Ag3PO4 (P-43n) by HSE06+D3 → a-axis length 5.984 Å; vs measured: a = 6.01 Å (H2_1, diffraction)
lutetium silicide Lu5Si3 (P63/mcm) by PBEsol → ΔH_f -0.7 eV/atom
Pb4Ga4GeS12 (P-421c) by PBE0 → theoretical E_gap 3.9 eV; vs measured: band gap = 2.35 eV (optical spectrum)
ferberite (FeWO4) by r2SCAN+rVV10 → ΔH_f -2.1 eV/atom; vs measured: formation enthalpy = -1155 kJ/mol (298 K)
melilite-type Sr2MgSi2O7, geometry: r2SCAN by r2SCAN0 → theoretical minimum direct band gap 7.71 eV
chalcopyrite AgFeSe2 by r2SCAN0 → theoretical E_gap 2.8 eV; vs measured: band gap = 0.23 eV (chalcopyrite)
NaTl-type LiIn by rev-vdW-DF2 → bulk modulus B 34 GPa; vs measured: bulk modulus = 47 GPa
Ta2AlC MAX phase by LDA → bulk modulus B 213 GPa; vs measured: bulk modulus = 251 GPa (MAX phase)
tantalum aluminum carbide Ta4AlC3 (P63/mmc) by BLYP → ΔH_f -0.5 eV/atom
inverse spinel NiFe2O4 (Imma) by HSEsol → polycrystalline shear modulus G 80.1 GPa, tensile modulus (isotropic) 214 GPa, polycrystalline Poisson's ratio ν 0.334; vs measured: NiFe2O4 (Fd-3m): shear modulus = 73.4 GPa (polycrystal, 298 K), Young's modulus = 180 GPa, Poisson's ratio = 0.327 (polycrystal, 298 K)
diopside (CaMgSi2O6) (C2/c) by rVV10 → a-axis length 9.843 Å, cell length b 8.959 Å, c 5.304 Å, ∠(a, c) 105.75 degrees; vs measured: a = 9.747, b = 8.932, c = 5.249 Å (powder XRD, on the paper's own axes)
CaB3O3(OH)5·4H2O (P21/c) by r2SCAN+D3 → polycrystalline shear modulus G 14.3 GPa, tensile modulus (isotropic) 37.5 GPa, polycrystalline Poisson's ratio ν 0.312, elastic stiffness coefficient c11 58.7 GPa, elastic stiffness coefficient c12 17.9 GPa, elastic stiffness coefficient c13 23.6 GPa
bixbyite Y2O3 by r²SCAN → bulk modulus B 149 GPa; vs measured: bulk modulus = 145 GPa
spinel MnV2O4 by RPBE → bulk modulus B 156 GPa
α-La by revPBE → polycrystalline shear modulus G 14.8 GPa, tensile modulus (isotropic) 36.7 GPa, polycrystalline Poisson's ratio ν 0.243, elastic stiffness coefficient c11 44.9 GPa, elastic stiffness coefficient c12 16.1 GPa, elastic stiffness coefficient c13 10.9 GPa; vs measured: shear modulus = 14.3 GPa (α, 298 K), Young's modulus = 37.9 GPa, Poisson's ratio = 0.288 (derived from other measured elastic data)
Ni3Sn-type Mg3Cd by optB88-vdW → a-axis length 6.270 Å, c 5.084 Å; vs measured: a = 6.26, c = 5.07 Å (D0_19, phase below 160 °C)
mullite-type BiMn2O5 by r2SCAN+D4, Reuss's bound, as under hydrostatic pressure → bulk modulus B 145 GPa; vs measured: bulk modulus = 138 GPa (synchrotron powder XRD in diamond anvil cell)
chromium silicide Cr3Si (Pm-3n) by LAK → Cr spin magnetic moment m_s 2.16 μB
cubic spinel CdCr2O4 by vdW-DF2 → Cr spin magnetic moment m_s 2.42 μB
tantalum chloride TaCl3 (C2/m) by vdW-DF3-opt2 → net spin moment 0.0 μB/atom
Ni2ZrSn (Fm-3m) by PBE0 → ΔH_f -0.6 eV/atom
K2Ce(PO4)2 (I41/amd) by r2SCAN+D3 → theoretical E_gap 1.9 eV; vs measured: K2Ce(PO4)2 (P21/c): band gap = 2.46 eV (optical absorption)
α-MoSi2 (I4/mmm) by r2SCAN+rVV10 → polycrystalline shear modulus G 199 GPa, tensile modulus (isotropic) 460 GPa, polycrystalline Poisson's ratio ν 0.156, elastic stiffness coefficient c11 426 GPa, elastic stiffness coefficient c12 118 GPa, elastic stiffness coefficient c13 95.3 GPa; vs measured: shear modulus = 164.8 GPa (tetragonal, about 95% dense, 5.991 g/cc), Young's modulus = 406.9 GPa (ceramic, about 5% porosity, sintered), Poisson's ratio = 0.165 (tetragonal), C11 = 417 GPa, C12 = 104.2 GPa, C13 = 83.8 GPa
potassium silver indium selenide K2AgIn3Se6 (C2/c), geometry from r2SCAN plus rVV10 nonlocal correlation by G0W0 and the Wannier-Mott model, for the lowest exciton, which may be dark or indirect (remark: with the binding by the Wannier–Mott model) → theoretical optical band gap energy 2.44 eV
intermetallic LaTi2Al20 (Fd-3m) by BEEF-vdW → net spin moment 0.0 μB/atom
B2 RuAl (Pm-3m) by PBEsol, at 300 K with vibrations, on the crystal relaxed again in that → V/N 13 Å^3/atom; vs measured: volume = 13.39 Å³/atom (diffraction)
AlB2-type NbB2 (P6/mmm) by revTPSS → a-axis length 3.098 Å, c 3.297 Å; vs measured: a = 3.089, c = 3.303 Å (AlB2 type (C32), ideal composition, X-ray diffraction)
half-Heusler GdPdBi by r2SCAN+rVV10 → elastic stiffness coefficient c33 145 GPa, elastic stiffness coefficient c44 42.0 GPa, elastic stiffness coefficient c66 42.0 GPa
MgGa2S4 (C2/c) by r2SCAN+D3 → ΔH_f -1.1 eV/atom
Gd3Ga5O12 garnet by B3LYP → bulk modulus B 161 GPa; vs measured: bulk modulus = 172 GPa (garnet, single crystal, 298 K, from single-crystal stiffnesses)
OsGe2 (C2/m) by HSE06 → a-axis length 8.998 Å, cell length b 3.073 Å, c 7.694 Å, ∠(a, c) 119.13 degrees
silver vanadium oxide Ag4V2O7 (Pbca) by BLYP (remark: it relaxed far from the starting structure) → theoretical minimum direct band gap 1.78 eV